K2CdSi (No. 63) by PBEsol -> heat of formation -0.02 eV per atom
La2CoPtGa4Al8 (I4/mmm) by PBEsol -> heat of formation -0.63 eV per atom
HfSnO4 (No. 115), at 9 gigapascals by MS2 -> directional harmonic mean hole mass ⟨1/mh*⟩⁻¹ 1.370 m_0
Mg2ZnBN3 (I4/mmm) by PBEsol -> C33 268.3 GPa, C44 22.35 GPa, Poisson's ratio νH in the Hill approximation 0.335, aggregate compressional wave velocity VP 7.141 km s⁻¹, polycrystalline transverse sound velocity 3.558 km s⁻¹, Debye characteristic temperature from elastic data 543.7 K
Pb2Sn6Se7S (No. 8) by mBJ -> calculated bandgap energy 0.87 eV
Ba3Sn2O7 (No. 65), -0.8% (100) biaxial strain by rigid-ion Morse (force field) -> volume per atom 14.9 Å^3/atom
chalcopyrite copper aluminum selenide, -1% [001] uniaxial strain by r²SCAN -> volume per atom 21.5 Å^3/atom; vs expt.: unstrained CuAlSe2 (I-42d): volume 21.54 Å³/atom (diffraction)
Sr2Mg2ZnHg3Si4 (No. 8) by WC -> calculated bandgap energy 0.00 eV
CV2 (No. 164), -1% (11-20) biaxial strain by SCAN -> Fermi-surface average of vF 2.400 10⁵ m/s
GaAl3P2Sb2 (No. 38) by r²SCAN -> heat of formation -0.40 eV per atom
TiSTe (No. 39) by rev-vdW-DF2 -> calculated bandgap energy 0.00 eV
lead(II) carbonate (No. 59) by HSE06+BSE -> binding energy Eb of the lowest-energy direct exciton 0.815 eV, E_opt (first bright exciton) 4.479 eV, index of refraction at 589 nm (excitons included) 2.207; vs expt.: PbCO3 (cerussite, Pnma): refractive index 1.986 (single crystal, at 589 nm, mean of the principal indices)
Mg2Cd5STe6 (No. 8) by LDA -> calculated bandgap energy 0.71 eV
Ba3NiO4 (No. 167), +1% biaxial strain in (0001), no Poisson relaxation by PBEsol -> magnetic moment 0.25 μ_B/atom
Ni12AlP3 (No. 123) by MS-PBEl -> average DOS within approximately ±0.4 eV of the Fermi level 0.765 states/eV per atom
Mg3P2O8 (No. 64), +1% (001) biaxial strain by PET-MAD-S 1.6 (machine-learned potential) -> volume per atom 10.0 Å^3/atom; vs expt.: unstrained Mg3P2O8 (P21/c): volume 12.24 Å³/atom (296 K, diffraction)